Computed values

Calculations on Li₅SrMgBi₂Sb (No. 160) (temperature: 600, bands: hse06, carriers: holes, doping: 19) with strained cells' levels (r²SCAN, without spin-orbit coupling) yield a holes' deformation potential of 2.6 eV.

With r2SCAN, we obtain for Ti₃BeB₄C (No. 187) a volume of 8.6 Å³ per atom.

When ZnS (phase not stated) is measured, the cohesive energy is 615.51 kJ/mol (enthalpy of atomisation at 298.15 K). When ZnS (wurtzite, P63mc) is measured, the density is 4.09 g/cm³ (natural mineral). With r2SCAN, we obtain for ZnS (P42/mnm) a density of 3.93 g/cm³, an energy above competing phases of 51 meV/atom and a cohesive energy of 3.14 eV/atom.

With Boltzmann equation in r²SCAN+rVV10, we obtain for Fe(OH)F (No. 160) (temperature: 300) a mean width of the phonons, as a share of their frequency, in r2SCAN with dispersion forces at 300 K of 7.6 % and a share of the lattice thermal conductivity that is tunnelling between modes at 300 K by the Boltzmann equation in r2SCAN of 8.18 %.

Calculations on Dy₅Ga₂Sn₉ (No. 71) with r2SCAN yield a plasma energy in r2SCAN of 4.18 eV, a resistivity at 300 K of a square wire 8 nm wide in r2SCAN of 41.0 μΩ cm, a phonon-limited resistivity at 77 K by Ziman's formula in r2SCAN of 7.61 μΩ cm, a Drude lifetime of the electrons at 300 K in r2SCAN of 7.7 fs, a rise of the phonon-limited resistivity with temperature at 300 K in r2SCAN of 0.344 % per K and a ratio of the highest to the lowest resistivity by direction in r2SCAN of 2.50.

Experiment gives AlSb (F-43m) a smallest direct gap of 2.3 eV and a density of 4.26 g/cm³ (300 K). Calculations on AlSb (F-43m) with HSE06 yield a calculated least direct gap of 2.25 eV, a density of 4.20 g/cm³ and an energy above competing phases of -289 meV/atom.

With r²SCAN, from the optical spectrum, we obtain for TiCrRe₂ (No. 225) a plasma energy of the free electrons of 3.53 eV.

Calculations on Lu₃AsSeS (No. 44) with r²SCAN+rVV10 yield a width of the clear window above the lowest plasmon of 0.00 eV, a width of the hyperbolic range of photon energy of 0.00 eV, a chroma C* of 33, a lightness L* of 47, a redness a* of 32 and a yellowness b* of -6.

With derived from first-order quasi-harmonic phonons in HSE06 (with r²SCAN's k-mesh correction), we obtain for YScSiO5 (C2/c) a mismatch between 5 × 10⁻⁶/K and the mean linear thermal expansion from 300 to 1000 K by HSE06 of 1.8 10⁻⁶/K.

Calculations on NiW2Se4Cl2 (P-3m1) with r²SCAN+rVV10 yield a bulk modulus of 45 GPa.

Calculations on ErZr₃Ru₄ (No. 229) (gap: HSE06, wavelength: 365, period: 100, width: 30, height: 150) with r²SCAN+U, with independent particles yield a film's refractive index n at 365 nm of 3.53 and a film's extinction coefficient k at 365 nm of 2.31.

Calculations on ZnBeSe₂ (No. 115) (temperature: 300) with r²SCAN+rVV10 yield a lattice thermal conductivity along c at 300 K by the Boltzmann equation in r2SCAN of 19.07 W/(m K).

Calculations on Sr7Ca4W2Re2O24 (I41/a) with r2SCAN yield a density of 5.88 g/cm³, an energy above competing phases of 30 meV/atom and a cohesive energy of 5.93 eV/atom.

With HSE06, we obtain for LiCdGa₃As₄ (No. 215) a calculated least direct gap of 0.70 eV.

With HSE06, we obtain for Ge₃P₅ (No. 12) (temperature: 300) a lattice thermal conductivity along c at 300 K by the Boltzmann equation in HSE06 of 3.64 W/(m K).

With the Bethe-Salpeter equation (on r²SCAN's bands), we obtain for α-magnesium orthosilicate a binding energy of the lowest singlet exciton by the Bethe-Salpeter equation of 0.765 eV, a best-polarised oscillator strength of the first bright exciton of 1.9 per nm³, a total oscillator strength of the first bright exciton of 0.63 per nm³, a separation of the lowest singlet from the first that isn't dark of 495 meV and a height of the first bright exciton above the lowest singlet of 495 meV.